## Zn₂MoO₄ (C2/c, #15)
N12 results
remark: doubtful: it includes the strain energy of another functional's geometry
formation energy: -1.46 eV/atom

## Mo₁₀CuAgAl₄ (I4̄2m, #121)
SevenNet-0 (machine-learned potential) results
volume: 15.5 Å³/atom

## Mg₃Cu₃P₄ (P4̄3m, #215)
PET-OMat-S (machine-learned potential) results
formation energy: -0.19 eV/atom

## Sr₂ScIn₃O₈ (R3̄m, #166)
DFT (PBEsol) results
mean electron effective mass: 0.32 m_e

## nickeline (NiAs) (P63/mmc), +1.5% biaxial strain in the (10-10) plane
PET-OMat-S (machine-learned potential) results
energy relative to the unstrained cell: 3.229 meV/atom
mean in-plane stress, positive in tension: 2.368 GPa

## A15 iron
EAM (force field) results
volume: 11.7 Å³/atom
lab value: Fe (Im-3m): volume 11.84 Å³/atom (diffraction)

## La₂CdPtO₆ (R3̄, #148), +2.4% uniaxial strain parallel to [11̄00]
DFT (PBEsol) results
volume: 13.6 Å³/atom

## Li₂HgGeS₂Se₂ (Fmm2, #42), +2% equibiaxial strain in (001), other strain components zero
DFT (r2SCAN) results
theoretical smallest direct gap: 1.414 eV

## β-silver gallium oxide, biaxial ε∥ = +1%, (100) plane
rSCAN results
remark: doubtful
hole mass (harmonic mean over directions): 4.974 m_e

## In₅AlP₃Sb₃ (Amm2, #38)
hybrid DFT (HSE06) results
density of states within about 0.4 eV of the Fermi level: 0.292 states/eV per atom

## Sr₂Ca₄SeTe₅ (C2/m, #12), +2% uniaxial strain parallel to [010]
MS0 results
theoretical smallest direct gap: 2.666 eV

## La₂Pt₃ZnSn₄ (P4̄m2, #115), biaxial ε∥ = +3%, (001) plane
DFT (r2SCAN) results
density of states within about 0.2 eV of the Fermi level: 0.428 states/eV per atom
mean in-plane stress, positive in tension: 2.505 GPa

## Ti₂MnFeIr₂Al₂ (P4̄m2, #115)
r2SCAN+rVV10 results
remark: doubtful
bulk modulus: 169 GPa

## Sr2HfSnO6 (Fm-3m), at 10 GPa
DFT (PBEsol) results
mean electron effective mass: 0.35 m_e

## Mn₂Mo₃Pt₂Ni₃ (P4/mmm, #123)
BEEF-vdW results
density of states within about 0.2 eV of the Fermi level: 0.847 states/eV per atom
spin polarisation near the Fermi level: -7.24 %
largest spin moment on one atom: 3.416 μB

## wurtzite mercury selenide
AM05 results
shear modulus (Hill average): 11.46 GPa
Young's modulus (Hill average): 32.01 GPa
elastic constant C11: 69.29 GPa
elastic constant C12: 48.76 GPa
elastic constant C13: 38.15 GPa
elastic constant C33: 75.61 GPa
lab value: HgSe (F-43m): shear modulus 14.8 GPa (isotropic average of measured elastic constants)

## NbW7 (P4/mmm), at 16 GPa
DFT (r2SCAN) results
lattice constant a: 4.431 Å
lattice constant c: 6.255 Å
density: 18.66 g/cm³
mean distance to the nearest neighbour: 2.709 Å
shortest distance from W to its first shell of neighbours: 2.706 Å
longest distance from W to its first shell of neighbours: 2.717 Å

## Sc₂Hf₂Pd₉Pt₃ (Fmm2, #42)
r2SCAN-L results
density of states within about 0.4 eV of the Fermi level: 0.463 states/eV per atom

## CrC (chromium monocarbide) (Cmcm, #63)
DFT (r2SCAN) results
density of states within about 0.2 eV of the Fermi level: 0.548 states/eV per atom
mean Fermi velocity: 3.825 10⁵ m/s

## NbZrGe₂O₈ (P4̄2m, #111)
DFT (LDA) results
density of states within about 0.4 eV of the Fermi level: 0.155 states/eV per atom

## scheelite-type hafnium germanate, biaxial ε∥ = +2.4%, (110) plane
DFT (r2SCAN) results
lattice constant c: 10.73 Å
density: 8.264 g/cm³
mean distance to the nearest neighbour: 1.836 Å
shortest distance from Ge to its first shell of neighbours: 1.777 Å
longest distance from Ge to its first shell of neighbours: 1.794 Å
strain normal to the (110) plane: -1.873 %
lab value: unstrained HfGeO4 (I41/a): a = 4.862, c = 10.497 Å

## PdNiSi (P4/nmm, #129)
DFT (LDA) results
density of states within about 0.2 eV of the Fermi level: 0.130 states/eV per atom

## Au2Cu3NiBi2 (Amm2)
DFT (LDA) results
remark: doubtful: it includes the strain energy of another functional's geometry
formation energy: 0.13 eV/atom

## NaCuSe (Cmme, #67), biaxial ε∥ = +1%, (001) plane
DFT (PBEsol) results
median energy of the optical transitions: 4.548 eV
energy relative to the unstrained cell: 0.338 meV/atom
mean in-plane stress, positive in tension: 0.209 GPa

## YSc₂Sb₃ (I4/mmm, #139)
DFT (r2SCAN) results
formation energy: -1.20 eV/atom

## HfZr₃Co₄Pt₄In₄ (P4̄3m, #215), up-up-down-down antiferromagnetic order
mBEEF results
remark: doubtful
energy relative to the parallel start: -3.389 meV per Co atom

## CuIn₃Sb₃ (Fmm2, #42)
PET-OMat-S (machine-learned potential) results
remark: doubtful: it relaxed to a cell whose proportions differ from the given one's by over 8%
volume: 25.2 Å³/atom

## K2Hf2O5 (C2/m)
DFT (r2SCAN) results
onset of strong absorption (10 per μm): 5.902 eV
reflectance at 589 nm: 8.010 %
refractive index at 589 nm: 1.790
extinction coefficient at 589 nm: 0.000
refractive index at 193 nm: 2.428

## ScAsRu2O6 (C2/m)
DFT (r2SCAN) results
theoretical band gap: 0.00 eV

## CrSn₃ (I4/mmm, #139)
HISS results
net magnetic moment: 1.11 μB/atom

## Co3N (P6322), +1.6% biaxial strain in the (10-10) plane, other dimensions held
DFT (PBEsol) results
mean distance to the nearest neighbour: 1.859 Å
shortest distance from N to its first shell of neighbours: 1.859 Å
longest distance from N to its first shell of neighbours: 1.867 Å

## TeP2O6F2 (P-3), +1% biaxial strain in the (0001) plane
HSE06+D3 results
volume: 14.7 Å³/atom